Computed values

1. AgKS (P4/nmm): DFT-r2SCAN mean atomic volume 23.6 A^3/atom
2. Li2FeS2 (Pc): DFT-r2SCAN mean atomic volume 17.4 A^3/atom
3. SnRh2Y (Fm-3m): DFT-r2SCAN mean atomic volume 18.1 A^3/atom
4. VBr4 (Cmc21): r²SCAN+U+rVV10 mean atomic volume 33.4 A^3/atom
5. Lu4PbRbTe4 (R-3m): DFT-r2SCAN mean atomic volume 31.4 A^3/atom
6. YTlSe4 (P4/nbm): DFT-r2SCAN mean atomic volume 27.1 A^3/atom
7. MnP2O7 (C2/m): r²SCAN+U mean atomic volume 14.8 A^3/atom
8. Al2EuGe2 (P-3m1): DFT-r2SCAN mean atomic volume 22.1 A^3/atom [measured: volume = 22.51 Å³/atom (293 K, diffraction)]
9. Cd2PbO4 (Pbam): r²SCAN+rVV10 mean atomic volume 13.2 A^3/atom
10. 1T-MnO2 (P-3m1): DFT-r2SCAN mean atomic volume 11.0 A^3/atom [measured: MnO2 (P42/mnm): volume = 9.30 Å³/atom (diffraction)]
11. TlNiF6 (P-1): PBE+U mean atomic volume 14.2 A^3/atom
12. MgIn2Se4 (R-3m): DFT-PBE mean atomic volume 29.8 A^3/atom
13. MoNaSe2 (P-1): HSEsol mean atomic volume 19.1 A^3/atom
14. ZnMg2P2 (P3m1): r²SCAN+rVV10 mean atomic volume 18.1 A^3/atom
15. LuPtGe (P-6m2): DFT-r2SCAN mean atomic volume 18.7 A^3/atom
16. TiCrP2N6 (C2/c): DFT-r2SCAN mean atomic volume 9.6 A^3/atom